When L11 PtCu (R3̄m) (+0.5% biaxial strain parallel to (0001)) is calculated with DFT-LDA, the mean Fermi velocity is 7.507 10⁵ m/s, the energy relative to the unstrained cell is 0.694 meV/atom and the mean in-plane stress, positive in tension is 2.176 GPa.

We ran r²SCAN+rVV10 on antimony telluride (Sb₂Te₃) (R3̄m) (+1.5% biaxial strain parallel to (0001)) (remark: without LO-TO splitting) and found that its top optical phonon is 167 cm⁻¹. As measured, unstrained Sb2Te3 (R-3m) has a highest zone-centre phonon of 166.4 cm⁻¹ (Raman).

We ran DFT (PBEsol) on N3 Sc2 Y1 (Immm) (+1% uniaxial deformation along [100]) and found that its lattice constant a is 3.279 Å, its lattice constant b is 4.616 Å, its lattice constant c is 9.749 Å, its density is 4.971 g/cm³, its mean distance to the nearest neighbour is 2.259 Å and its shortest distance from Sc to its first shell of neighbours is 2.235 Å.

When B2 Co1 Mn3 (Fmm2) is calculated with DFT (PBEsol) (remark: doubtful: it includes the strain energy of another functional's geometry), the energy of formation is -0.41 eV per atom.

When a two-dimensional (2D) nanosheet of Se3 Te1 W2 is calculated with DFT (PBE) (remark: doubtful), the electron affinity is 3.77 eV.

We ran r2SCAN meta-GGA on MoAg (Cmmm) (remark: doubtful: it includes the strain energy of another functional's geometry) and found that its energy of formation is 0.54 eV per atom.

When BaPbSn2O6 (P4/mmm) is calculated with PBE0@PBE, the calculated band gap is 3.06 eV.

We ran DFT (PBEsol) on Ge1 O8 Si2 Zr1 (C2/m) (P = 2 GPa) and found that its mean electron mass is 0.85 electron masses.

We ran DFT-LDA on Fe2Co3Ag3 (P4mm) and found that its net moment is 1.23 μB per atom.

When Ge1 Mg2 O8 Sn2 (C2/m) is calculated with r2SCAN meta-GGA, the density is 5.011 g/cm³, the mean distance to the nearest neighbour is 1.940 Å, the lattice constant a is 12.98 Å, the lattice constant b is 3.103 Å, the lattice constant c is 9.834 Å and the β of the conventional cell is 125.5 °.

When Cd1 S2 Zn1 (Cm) (+0.5% uniaxial deformation along [001]) is calculated with DFT (PBEsol), the longest distance from S to its first shell of neighbours is 2.517 Å and the mean transverse strain is -0.173 %.

We ran optB88-vdW on Rb4 Se4 Zr1 (P4̄3m) (remark: doubtful: it includes the strain energy of another functional's geometry) and found that its energy of formation is -1.31 eV per atom.

When Ta3VN4O4 (Cm) is calculated with CHGNet 0.3.0 (machine-learned potential) (remark: without LO-TO splitting), the top optical phonon is 959 cm⁻¹.

When NiAl (R-3m) is calculated with DFT (PBE), the energy of formation is -0.42 eV per atom. Measurements on NiAl (CsCl type, Pm-3m) find a formation enthalpy of -28.3 kcal/mol (298 K).

We ran MACE-MPA-0 (machine-learned potential) on As2 B5 P3 (R3m) and found that its volume is 12.6 Å³ per atom.

We ran DFT (PBE) on Ba2PbHf3O9 (P4/mmm) (+1.5% biaxial strain in the (110) plane) and found that its lattice constant a is 4.197 Å, its lattice constant c is 12.74 Å, its density is 8.598 g/cm³, its mean distance to the nearest neighbour is 2.268 Å, its shortest distance from Pb to its first shell of neighbours is 2.930 Å and its longest distance from Pb to its first shell of neighbours is 3.004 Å.